DFT results

Formula & Space group & Case & Theory & Volume [Å³ per atom] & experimental value \\
\hline
Ag1 Cr2 Se4 & R3̄m & - & r²SCAN & 22.6 & - \\
Cu1 La2 Nb1 O6 & P2₁/c & - & r²SCAN & 13.7 & - \\
La2 N3 Ru1 & Immm & - & r²SCAN & 15.5 & - \\
La2 Pt1 Se2 & Pnma & - & r2SCAN+rVV10 & 27.5 & - \\
B3 Mo3 Ni1 & Cmcm & - & r²SCAN & 10.2 & - \\
N3 Sr2 Ta1 & Cmc2₁ & - & r²SCAN & 18.8 & N3 Sr2 Ta1 (C2/c): volume 17.68 Å³/atom (diffraction) \\
Hf3Ni4Sb4 & I-42m & - & r²SCAN & 19.8 & - \\
Cs2 Ge3 Pt1 & P6₃/mcm & without spin polarization & r2SCAN+rVV10 & 32.3 & - \\